formula	space group	system	functional	remark	result	experiment
fcc Ag	-	-	DFT-r2SCAN	-	V/N 17.3 A^3/atom	volume = 17.05 Å³/atom (293 K, diffraction)
Zr3S3Se2Te	P3m1	-	HSE06+D3(BJ)	-	electronic DOS in a window of about ±0.2 eV centered on the Fermi energy 0.145 states/eV per atom	-
orthorhombic LiO3	Imm2, no. 44	+2.4% shear strain between [010] and [100]	DFT-r2SCAN	-	electronic DOS in a window of about ±0.2 eV centered on the Fermi energy 0.188 states/eV per atom; ⟨vF⟩ 3.543 10⁵ m/s; E(ε) − E(0) 0.592 meV per atom; stress in shear 0.842 GPa	-
Br	Cmce	-	r2SCANh	-	calculated smallest direct gap 2.398 eV	-
tetragonal AlAuW2	I4/mmm, no. 139	-	DFT (LDA)	-	electronic DOS in a window of about ±0.2 eV centered on the Fermi energy 0.638 states/eV per atom; ⟨vF⟩ 4.365 10⁵ m/s	-
SrIn2O4	Ama2	+1.5% biaxial strain in the (001) plane	DFT-r2SCAN	-	distance from In to its farthest first-shell neighbor 2.077 Å; strain along the (001) plane normal -0.757 %	-
post-perovskite MgGeO3	Cmcm	-0.5% biaxial strain in the (001) plane	DFT-PBEsol	-	effective mass of electrons 0.28 mₑ	-
LaPdCuLi	R3m	-	r2SCAN+SOC	-	heat of formation -0.40 eV/atom	-
tetragonal Ca2RbCsSb2	P4mm, no. 99	-	vdW-DF3-opt1	doubtful	directionally averaged hole effective mass (harmonic mean) 2.941 mₑ	-
trigonal ZnNi3Mn2	P-3m1, no. 164	-	PET-OMat-S (machine-learned potential)	without LO-TO splitting	highest optical phonon frequency at Γ 253 cm^-1	-
monoclinic Zn3CdO4	Cm, no. 8	-	SevenNet-0+D3(BJ) (machine-learned potential)	-	polycrystalline shear modulus in the Voigt-Reuss-Hill approximation 29.57 GPa; VRH-averaged elastic modulus E 82.34 GPa; isotropic Poisson ratio (VRH) 0.393; polycrystalline longitudinal sound velocity 5.339 km/s; aggregate shear-wave velocity VS 2.246 km/s; Debye temperature ΘD from the average sound velocity 320.0 K	-
orthorhombic Fe2AsO	Imma, no. 74	-	PBEsol+DMFT	-	largest persistent d-electron local moment in the paramagnet 2.291 Bohr magnetons; maximum equal-time d-shell moment 2.651 Bohr magnetons	-